First-principles data

Ga3BP4 in P-43m by PBEsol -> bulk modulus K 99 GPa
B1 calcium monosulfide, biaxially strained by +0.75% in the (001) plane by PBEsol -> bulk modulus K 59 GPa; vs measured: unstrained CaS (Fm-3m): bulk modulus 64 GPa
rock salt baria, at 6 gigapascals by PET-OMAD-S (machine-learned potential) -> bulk modulus K 99 GPa; vs measured: BaO (Fm-3m) at ambient pressure: bulk modulus 72 GPa (powder)
Cu3AsS4 in I-42m by r²SCAN -> bulk modulus K 82 GPa
bcc columbium by PBEsol -> bulk modulus K 183 GPa; vs measured: bulk modulus 163.78 GPa (298 K)
elpasolite caesium silver indium chloride by PET-OMAD-S (machine-learned potential) -> bulk modulus K 32 GPa
potassium magnesium hydride in Pm-3m, under uniaxial strain of -1.5% in the [111] direction by PBEsol -> bulk modulus K 39 GPa
β-mercury(II) sulfide, at 1 gigapascals by PBEsol -> bulk modulus K 65 GPa; vs measured: HgS (cinnabar, P3121) at ambient pressure: bulk modulus 19.4 GPa (powder, compressibility data)
zinc blende aluminum monophosphide, biaxially strained by -4.5% in the (001) plane by PBEsol -> bulk modulus K 104 GPa; vs measured: unstrained AlP (F-43m): bulk modulus 95 GPa
SrSn3Te4 in Pm-3m by PBEsol -> bulk modulus K 45 GPa
Sc3PbSe4 in Pm-3m by PBEsol -> bulk modulus K 77 GPa
A15 V3Pt in Pm-3n by PBEsol -> bulk modulus K 241 GPa
mercury(II) telluride in F-43m by PET-OMAD-S (machine-learned potential) -> bulk modulus K 37 GPa; vs measured: bulk modulus 44 GPa (cubic ZnS type, mean cation polyhedral modulus, equals crystal's by symmetry)
TaWMo2 in P2/m by PBEsol -> bulk modulus K 274 GPa
cubic boron monophosphide, under uniaxial strain of -1% in the [111] direction by PBEsol -> bulk modulus K 175 GPa; vs measured: unstrained BP (F-43m): bulk modulus 172 GPa
TiWN2 in P-6m2 by PET-OMAD-S (machine-learned potential) -> bulk modulus K 303 GPa